PBE+D3(BJ) gives WMo₃S₆Se₂ (P3m1) a cell length a of 3.181 Å and a lattice parameter c of 24.48 Å.
Experimentally, NdAlO3 (R-3c) has a = 5.339, c = 12.999 Å (trigonal) and a density of 6.89 g/cm³ (perovskite, from unit-cell volume). PBEsol gives neodymium aluminum oxide (NdAlO₃) (R3̄c) a cell length a of 5.300 Å, a lattice parameter c of 12.85 Å, a mass per unit volume of 6.987 g/cm³, an average nearest-neighbour interatomic distance of 1.986 Å and a mean nearest-neighbour (NN) distance of aluminum for a coordination number of 6 of 1.887 Å.
In the lab, CaZn2Sb2 (P-3m1) shows a = 4.434, c = 7.449 Å (trigonal CaAl2Si2 type, 173 K, single crystal x-ray diffraction). PBE gives calcium zinc antimonide (CaZn₂Sb₂) (P3̄m1) a cell length a of 4.498 Å and a lattice parameter c of 7.469 Å.
PBE gives titanium niobium silicide (TiNbSi₂) (Immm) a cell length a of 3.569 Å, a b lattice parameter of 4.550 Å and a lattice parameter c of 7.536 Å.
PBEsol predicts that an aluminum-on-silicon substitution (AlSi) in LuScSi₂O₇ (C2) (site fraction 1/8) has a cell length a of 6.560 Å, a b lattice parameter of 8.704 Å, a lattice parameter c of 4.755 Å, a mean dopant–neighbour distance over the 4 closest atoms of 1.756 Å and a relative change in volume per atom of 1.122 %.
PBEsol predicts that Sb substituting for Se in zinc-blende CdSe (F-43m) (1 in 16) has a cell length a of 6.113 Å, a mean dopant–neighbour distance over the 4 closest atoms of 2.726 Å and a relative change in volume per atom of 1.130 %.
PBE gives a lead-on-gallium substitution (PbGa) (next to 1 As and 3 Sb) in Ga₅PAs₂Sb₂ (Imm2) (dopant: Pb, 10%) a cell length a of 4.202 Å, a b lattice parameter of 21.38 Å, a lattice parameter c of 5.913 Å, a mean dopant–neighbour distance over the 4 closest atoms of 2.885 Å and a relative change in volume per atom of 4.281 %.
rev-vdW-DF2 predicts that an iodine-on-sulfur substitution (IS) in WMo₃S₂Te₆ (P6̄m2) (site fraction 1/6) has a cell length a of 3.457 Å, a lattice parameter c of 27.50 Å, a mean dopant–neighbour distance over the 3 closest atoms of 2.822 Å and a relative change in volume per atom of 1.811 %.
rev-vdW-DF2 gives ordered GeS₀.₂₅Se₀.₇₅ (Pmc2₁) a cell length a of 7.674 Å, a b lattice parameter of 4.368 Å, a lattice parameter c of 10.90 Å, a mass per unit volume of 5.085 g/cm³, an average nearest-neighbour interatomic distance of 2.526 Å and an average interlayer distance d of 5.451 Å.
PBEsol predicts that a lithium-on-mercury substitution (LiHg) in ordered Hg₀.₅Zn₀.₅S (P3m1) (site fraction 1/9) has a cell length a of 3.905 Å, a lattice parameter c of 6.563 Å, a mean dopant–neighbour distance over the 4 closest atoms of 2.349 Å and a relative change in volume per atom of -2.070 %.
r2SCAN gives a tungsten-on-molybdenum substitution (WMo) in zirconium molybdenum nitride (ZrMoN₂) (P6̄m2) (dopant: W, 25%) a cell length a of 3.640 Å, a lattice parameter c of 4.453 Å, a mean dopant–neighbour distance over the 5 closest atoms of 2.097 Å and a relative change in volume per atom of 0.057 %.
In the lab, LaTiO3 (Pnma) shows a = 5.619, b = 7.916, c = 5.637 Å (290 K, X-ray diffraction, on the paper's own axes). PBEsol gives orthorhombic LaTiO3 (Pnma) a cell length a of 5.583 Å, a b lattice parameter of 7.833 Å, a lattice parameter c of 5.513 Å, a mass per unit volume of 6.469 g/cm³, an average nearest-neighbour interatomic distance of 2.088 Å and a shortest interatomic contact of 1.989 Å.